First-principles data

[GGA-PBEsol] In4AlPSb4 (space group R3m), neutral P-on-In antisite (site 2 of 4), 30-atom cell (remark: doubtful: the average over energy may be far from the value at the Fermi level itself, and can even change the other way): near-Fermi-level density of states (DOS, window half-width ≈ 0.4 eV) = 0.111 states/eV per atom
[PET-OMat-S+D3(BJ) (machine-learned potential)] CdHg3SeTe3 (space group No. 160), arsenic-on-selenium substitution, on 1 of 4 sublattice sites: ΔE_sub = 1.07 eV
[DFT-LDA] HfTaSnSe6 (space group No. 156): near-Fermi-level density of states (DOS, window half-width ≈ 0.4 eV) = 0.269 states/eV per atom
[GGA-PBEsol] NiSn4 (100) surface (space group No. 125), t_film = 12.5 Å: WF = 4.18 eV
[r2SCAN+D3(BJ)] MnP-type iridium monosilicide (110) surface, t_film = 9.8 Å: WF = 4.92 eV; vs measured: IrSi (Pnma): work function 5.08 eV (photoemission in UHV)
[r²SCAN] Cs3Ag2Cl3IBr (space group I-4m2) (remark: doubtful: the cell and its end members may not have kept one structure): energy of mixing ΔE_mix (reference states: Cs3Ag2Cl3Br2 and Cs3Ag2Cl3I2, both in space group I4/mmm) = -1.654 meV/atom
[HSE06+D3(BJ)] Mo2ReSe6 (space group No. 8), nanosheet, 2 monolayers: WF = 4.13 eV
[GGA-PBEsol] Y2RuPt3Ga4 (space group P-4m2), neutral Ga vacancy (site 1 of 3), 30-atom cell: average nearest-neighbor outward relaxation at the defect site = -0.645 Å, max. displacement of host atoms = 0.660 Å
[r²SCAN] AuZn5 (space group P21/m), (010) surface, 4.0 Å film: surface energy = 1.09 J m⁻²
[r2SCAN+SOC] HfTi4N4 (001) surface (space group No. 87), t_film = 6.3 Å: surface energy = 1.58 J m⁻²
[r²SCAN] ZrMoN2 (space group No. 148), hafnium-on-zirconium substitution (site 2 of 2), on 1 of 12 sublattice sites: unit cell dimension a = 5.150 Å, cell parameter along the c axis = 17.39 Å, average nearest-neighbor distance at the 6-coordinate dopant site = 2.229 Å, lattice volume change on a per-atom basis = -0.168 %
[GGA-PBEsol] Sr2Cu6As5 (space group No. 139), neutral strontium self-interstitial, calculated in a cell of 26 atoms: near-Fermi-level density of states (DOS, window half-width ≈ 0.4 eV) = 0.255 states/eV per atom
[rev-vdW-DF2] BaAg2GeS4 (space group No. 23), neutral germanium vacancy, pure-element reservoirs, 32-atom supercell (remark: doubtful: it includes the strain energy of another functional's geometry): E_f = 3.60 eV
[r²SCAN] Fe4Co8InGa3 (space group No. 221): near-Fermi-level density of states (DOS, window half-width ≈ 0.4 eV) = 0.528 states/eV per atom, spin polarization around the Fermi energy = -26.10 %, largest single-site spin moment (m_max) = 2.968 Bohr magnetons, energy of mixing ΔE_mix (reference states: FeCo2Ga and FeCo2In, both in space group Fm-3m) = 11.57 meV/atom
[N12-SX] Rb2TiBr4I2 (space group C2/m), (010) surface, 11.2 Å film: valence band maximum below the vacuum level = 6.60 eV
[HSE] Li2CaAg2P2 (space group R-3m) (remark: doubtful: it includes the strain energy of another functional's geometry): formation energy per atom = -0.67 eV atom⁻¹
[HSE] Al6PAs5 (space group R3): theoretical band gap = 2.45 eV
[r²SCAN] PbSn4Se5 (100) surface (space group No. 12), t_film = 12.2 Å (remark: doubtful: the cells may differ in a second way, such as a distortion that only some of them made, so their differences needn't come from the stated change): mean nearest-neighbor separation = 2.772 Å, slab thickness between the outermost nuclei = 11.89 Å, minimum distance between any two atoms = 2.729 Å
[GGA-PBEsol] Cd5ZnS5Se (space group No. 8), arsenic-on-sulfur substitution (site 1 of 5), 6.67% As-doped (remark: doubtful: the moment doesn't fit the electron count, so bands are partly filled on this k-mesh): total spin moment per cell = 0.512 Bohr magnetons, largest single-site spin moment (m_max) = 0.123 Bohr magnetons
[HISS] CsHg2GaSe4 (001) surface (space group No. 23), t_film = 4.6 Å: theoretical direct band gap = 3.558 eV
[GGA-PBEsol] YHf5N6 (010) surface (space group No. 12), t_film = 9.6 Å: surface energy = 3.25 J m⁻²
[r²SCAN] BaAuZn2Ga (space group No. 107), neutral gallium self-interstitial, calculated in a cell of 25 atoms: max. displacement of host atoms = 2.525 Å
[mBEEF] CuSn2GaO4 (space group C2/m), (100) surface, 16.9 Å film (remark: doubtful: it includes the strain energy of another functional's geometry): surface energy = 0.15 J m⁻²
[r²SCAN] Ga4Al2AsSb5 (space group C2) (remark: doubtful): me* = 0.06 m_0
[GGA-PBEsol] Ta3W2C5 (010) surface (space group No. 71), t_film = 8.8 Å: surface energy = 1.57 J m⁻²
[r²SCAN] Ca2Pd2In (space group No. 15): formation energy per atom = -0.77 eV atom⁻¹
[PET-OMat-S (machine-learned potential)] Nb2Ru6B (space group No. 225): formation energy per atom = -0.26 eV atom⁻¹
[GGA-PBEsol] cadmium cyanamide (CdCN2) (space group No. 166), (11-20) surface, t_film = 15.9 Å: surface energy = 0.48 J m⁻²
[GGA-PBEsol] BaYCo4P4 (space group P4/mmm), (101) surface, 14.1 Å film: mean nearest-neighbor separation = 2.326 Å, slab thickness between the outermost nuclei = 13.27 Å, minimum distance between any two atoms = 2.077 Å
[r2SCAN+D3(BJ)] YPdAs2 (space group P4/nmm), (100) surface, 12.0 Å film: WF = 4.02 eV
[GGA-PBEsol] yttrium hexaboride (YB6) (space group No. 221), indium-on-yttrium substitution, on 1 of 8 sublattice sites: near-Fermi-level density of states (DOS, window half-width ≈ 0.4 eV) = 0.109 states/eV per atom
[rVV10] W2Mo2S5Te3 (space group No. 156), neutral tellurium vacancy (site 1 of 3), pure-element reservoirs, 48-atom supercell: E_f = 1.58 eV